First-principles data

* MnSe [#36]: PET-OMat-S (machine-learned potential) (remark: doubtful) volume 26.1 Å³ per atom [measured: MnSe (P63mc): volume 24.70 Å³/atom (diffraction)]
* Y4SbS3 [#139]: optB88-vdW volume 23.5 Å³ per atom
* CoCu5 [#123], +2.25% uniaxial strain along [001]: r2SCAN volume 11.4 Å³ per atom
* HfZn3 [#194]: r2SCAN volume 15.6 Å³ per atom
* Mg2ZnO3 [I4/mmm], -1.6% uniaxial strain along [001]: PBEsol volume 9.4 Å³ per atom
* V5Al [Cmmm], at 10 GPa: PBEsol volume 12.6 Å³ per atom
* ordered ZnHf0.5Ti0.5O3 [#146]: SevenNet-l3i5+D3(BJ) (machine-learned potential) volume 11.0 Å³ per atom
* GeSi4 [C2/m]: GFN1-xTB (tight binding) volume 22.5 Å³ per atom